Simulation summary

| Formula | Symmetry | Case | Functional | Remark | Result | experiment |
|---|---|---|---|---|---|---|
| Pd2SnBi | Pmmn | (001) surface | r2SCAN+rVV10 | - | surface energy 0.91 J/m² | - |
| lanthanum hafnate pyrochlore | - | - | r2SCAN, Reuss's bound at 300 K | - | Reuss bulk modulus at 300 K by r2SCAN 168.9 GPa | - |
| GeTi | Pnma | - | LDA | - | density 6.59 g/cm³; energy above competing phases 25 meV/atom; states at Fermi level 0.22 per eV per atom | GeTi (orthorhombic, Pmm2): density = 5.86 g/cm³ |
| ZrIr | Cmcm | - | r²SCAN | - | density 12.87 g/cm³; energy above competing phases -122 meV/atom; cohesive energy 7.36 eV/atom; states at Fermi level 0.32 per eV per atom | - |
| Co₃Sc₂Si | P6₃/mmc | - | r2SCAN+rVV10 | - | volume 13.7 Å³ per atom | volume = 13.96 Å³/atom (diffraction) |
| AlTa11N12 | R32 | - | LDA | - | formation energy -1.43 eV per atom | - |
| Mg2GaPN4 | Pc | (010) surface, atoms: as cut, against: CdTe | r2SCAN+rVV10 | - | semilocal ionisation energy 5.28 eV; semilocal electron affinity 1.29 eV | - |
| RbVO3 | Pbcm | - | r²SCAN | - | depth of the self-trapped hole's level 1.64 eV; hole self-trapping energy 0.67 eV; depth of the level of a hole self-trapped on O 1.64 eV | - |
| As₂S₂Se | R3̄m | - | optB86b-vdW | - | volume 21.4 Å³ per atom | - |
| Bi2SnTe4 | R-3m | - | r2SCAN+rVV10 | - | bulk modulus 32 GPa | bulk modulus = 35 GPa (synchrotron powder XRD in a diamond anvil cell) |
| beta-germanium diselenide | P2₁/c | chlorine interstitial | the study of a defect in DD-RSH-CAM (with r2SCAN+rVV10's lattice and size correction) | - | defect's donor level by DD-RSH-CAM, below the conduction-band bottom 1.62 eV; defect's acceptor level by DD-RSH-CAM, above the valence-band top 1.62 eV; defect's deepest level by DD-RSH-CAM, from the nearer band edge 1.62 eV | - |
| As₂Mg₂Zn | P3m1 | - | r²SCAN | - | shear modulus 30 GPa; Young's modulus 78 GPa | - |
| BiBr₆Li₃ | C2 | - | r²SCAN | - | theoretical band gap 3.68 eV | - |
| scheelite-type barium molybdate | I4₁/a | chlorine interstitial | r2SCAN, against HSE06's band edges | - | defect's donor level, below the conduction-band bottom 3.63 eV; defect's acceptor level, above the valence-band top 1.95 eV; defect's deepest level, from the nearer band edge 1.95 eV | - |
| Co₂₅Ru₄ | I4̄3m | - | r²SCAN | - | formation energy 0.04 eV per atom | - |
| Ru2Ir | Cmcm | - | r²SCAN | - | shear modulus 190 GPa; Young's modulus 485 GPa | - |
| O₃₆WY₁₇Zr₆ | P1 | - | r²SCAN | the magnetic order is undecided | net magnetic moment 0.02 μB per atom | - |
| Cs2Li2TiO4 | P-1 | - | G0W0 with the Bethe-Salpeter equation (from r2SCAN) | estimated for the indirect exciton, with the direct one at 5.29 eV | theoretical optical gap by G0W0 and the Bethe-Salpeter equation 5.17 eV | - |
| O₁₀Sn₄Ti | P1̄ | - | py-sc-fermi, on r2SCAN's energies with HSE06's band edges | or more | log10 of the dissolved donor atoms per cm³ 21.1 | - |
| Se₄SiZn₂ | I4̄2m | - | G0W0 with spin-orbit coupling | - | theoretical band gap 3.61 eV | - |
| CdZr3N2 | P63/mmc | - | r²SCAN | - | theoretical band gap 0.00 eV | - |
| KMo₃Te₃ | P6₃/m | - | r2SCAN+rVV10 | - | density 6.38 g/cm³; energy above competing phases -78 meV/atom; cohesive energy 4.35 eV/atom | - |
| NbS₃SeW | Pm | - | r2SCAN+rVV10 | - | formation energy -0.99 eV per atom | - |
| Zr7Al3C9 | P63/mmc | no spin | r²SCAN | - | formation energy -0.82 eV per atom | - |
| chalcopyrite AgAlS2 | I-42d | - | derived from HSE06, and from the study of doping limits (r2SCAN, against HSE06's band edges) | - | span between the two doping limits 2.04 eV | - |
| Cd₂HgS₃ | Cc | - | HSE06 | - | complexity factor of the holes in HSE06 3.0; hole mass in HSE06, in the lightest direction 0.74 mₑ; hole mass in HSE06, in the heaviest direction 0.88 mₑ; least vertical distance from the holes' band to the next, near its edge, in HSE06 0.01 eV; assured complexity factor of the holes in HSE06 3.0; assured density-of-states mass of the holes in HSE06 1.70 mₑ | - |
| Bi₃InTe₆ | R3m | - | r2SCAN+rVV10 | - | net magnetic moment 0.00 μB per atom | - |
| CdSe₃Zn₂ | Cc | neutral selenium vacancy, Se-rich limit | r2SCAN+rVV10 | - | formation energy 3.04 eV | - |
| Mg4CdS5 | R3m | (11-23) surface | r²SCAN | may be polar | surface energy 0.77 J/m² | - |
| LaO₆RuSrZn | Pc | (100) surface | r²SCAN | may be polar | surface energy 1.27 J/m² | - |
| N₄O₈Zr₇ | P1 | boron interstitial | r²SCAN | - | change of the cell's net moment with one B atom added 0.00 μB | - |
| SiTe | Cmc21 | (010) surface | r2SCAN+rVV10 | - | semilocal electron affinity 4.05 eV; semilocal ionisation energy 4.70 eV | - |